DFT results

We ran DFT-r2SCAN on a (311)-oriented surface of Ag2HfIn [Fm-3m, #225] and found that its specific surface energy is 1.30 J/m2.

Measurements on LiNbO3 (R3c) find a volume of 10.62 Å³/atom (300 K, diffraction). When rhombohedral lithium metaniobate [R3c, #161] is calculated with DFT-HSE06, the atomic volume is 10.5 Å³/atom.

We ran r2SCAN+U on a (01-15)-oriented surface of CuFeO3 [R-3, #148] and found that its specific surface energy is 1.36 J/m2.

When CuCd2InSe4 [I-42m, #121] is calculated with DFT-r2SCAN, the formation energy per atom is -0.65 eV atom⁻¹.